First-principles data

## monoclinic Na2Mn2Si2O7 (C2), pH: 7
a Pourbaix diagram (r2SCAN, with tabulated energies of ions and oxides) results
ΔG_pbx (pH 7, 0.6 V): 0.23 eV atom⁻¹
proportion of atoms other than O and H forming aqueous or gaseous species at 0.6 V and pH 7: 100 %
volume ratio of oxygen-containing solid products to the parent phase at pH 7 and 0.6 V: 0.0